Simulation summary

We ran RPBE on Ti₂S (Pnnm) (compare: elements) and found that its volume in RPBE is 15.07 Å³ per atom and its formation energy in RPBE is -0.998 eV per atom. When it is measured, the volume is 14.72 Å³/atom (diffraction). When a dilute W solute in MnFeCo2 (P4/mmm) is calculated with r²SCAN, the heat of solution of W is -0.05 eV, the heat of solution of W at saturation is -0.05 eV and the change of volume by one atom of W is 6.4 Å³. We ran r²SCAN on Ca₃ScCrO₆ (R3̄c) and found that its net moment is 0.00 μB/atom. We ran r²SCAN on a (101̄0) slab of Sc₃Ni₂In₃ (P6̄2m) (non-spin-polarized) and found that its surface energy is 1.28 J/m2. When AgScSeS (R3m) is calculated with r2SCAN+rVV10, the volume is 22.0 Å³/atom. When alpha-Zr₂N₂S is calculated with r2SCAN+rVV10, the bulk modulus is 172 GPa. When the (100) surface of Ta6Mo5Ni (Immm) (no spin) is calculated with r²SCAN, the work function is 4.64 eV. When U₂Al₃Si (R3̄m) is calculated with r²SCAN, the largest atomic moment is 2.33 μB, the magnetisation is 0.00 T, the size of the spin polarisation at Fermi level is 0.00 % and the lead of parallel spins over the best other order is -106 meV per magnetic atom. When a (110) slab of CaSn₄Te₅ (I4/mmm) is calculated with r2SCAN+rVV10 (remark: about 0.8 eV more on a face of like energy), the semilocal electron affinity is 3.56 eV and the semilocal ionisation energy is 3.94 eV. We ran HSE06 on Ba3Fe2WO9 (P63/mmc) and found that its computed band gap is 2.88 eV. When Al2Te5 (C2/m) is calculated with optB86b-vdW, the density is 5.12 g/cm³ and the energy above competing phases is -12 meV/atom. We ran r2SCAN+rVV10 on Y₅Ge₂Sb₂ (Cmce) and found that its density is 5.86 g/cm³, its energy above competing phases is 5 meV/atom, its cohesive energy is 5.10 eV/atom and its states at Fermi level is 0.77 per eV per atom. When uranium(V) oxide (C2/c) is calculated with r²SCAN, the net moment is 0.00 μB/atom. We ran r²SCAN on a (112) slab of Ba₂Si₅N₈ (Pmn2₁) (remark: may be polar) and found that its surface energy is 1.91 J/m2. We ran r²SCAN on LaMn₁₆Rh₁₅Si₁₆ (Cm) and found that its energy of formation is -0.63 eV/atom. When CaZn₁₅Si₈O₄₀ (P1) is calculated with r²SCAN, the energy of formation is -1.92 eV/atom.